## NbTaC in #156, (0001) in-plane biaxial strain of +1.5%
GGA-PBEsol results
strain normal to the (0001) plane: -0.822 %

## In$_2$PN in #115
GGA-PBE results
lowest optical phonon at the zone centre (negative if imaginary): 84.99 cm⁻¹

## VTaC$_2$ in #187, P = 3 GPa
GGA-PBEsol results
density of states at the Fermi level: 0.408 states/eV per atom
mean Fermi velocity: 4.508 10⁵ m/s

## Be$_3$AlPBi$_2$ in #187, P = 8 GPa
RPBE results
density of states within about 0.2 eV of the Fermi level: 0.218 states/eV per atom

## WMoS2Te2 in P-6m2, -0.8% biaxial strain in the (0001) plane
rVV10 results
volume: 22.0 Å³/atom

## BaB6 in Pm-3m
GGA-PBE results
formation energy: -0.42 eV/atom
measured: formation enthalpy = -79.6 kcal/mol (298 K)

## CuTi in #166
EAM (force field) results
remark: doubtful: it relaxed to a cell whose proportions differ from the given one's by over 8%
volume: 15.0 Å³/atom
measured: CuTi (P4/mmm): volume = 14.08 Å³/atom (diffraction)

## ScCdRbN$_2$ in #115
MACE-MPA-0 (machine-learned potential) results
formation energy: -0.36 eV/atom

## In$_3$Pd$_2$ in #12, P = 0.5 GPa
vdW-DF-C09 results
density of states within about 0.2 eV of the Fermi level: 0.406 states/eV per atom

## TaSi$_3$C$_4$ in #156, uniaxial strain ε = +3% along [11-20]
r²SCAN results
mean transverse strain: -0.525 %

## NbTaC$_2$ in #166, P = 6 GPa
WC results
theoretical band gap: 0.00 eV

## TaNb3C2N2 in Cm, -1% uniaxial strain along [010]
LDA results
longest distance from C to its first shell of neighbours: 2.158 Å
mean transverse strain: 0.384 %

## WTiCO in #160
RPBE results
formation energy: -0.99 eV/atom

## epsilon-iron monosilicide in #198
GGA-PBE results
formation energy: -0.51 eV/atom
measured: formation enthalpy = -78.5 kJ/mol (at 298 K, by metal solution calorimetry)

## Al$_4$P$_2$AsSb in #160
PBEsol+D3 results
remark: doubtful: the gap is so narrow that the bands may be inverted
hole mass (harmonic mean over directions): 0.272 m_e

## SbTaF$_8$ in #65
PET-MAD-S 1.6+D3(BJ) (machine-learned potential) results
shear modulus (Hill average): 19.00 GPa
Young's modulus (Hill average): 47.84 GPa
Poisson's ratio (Hill average): 0.259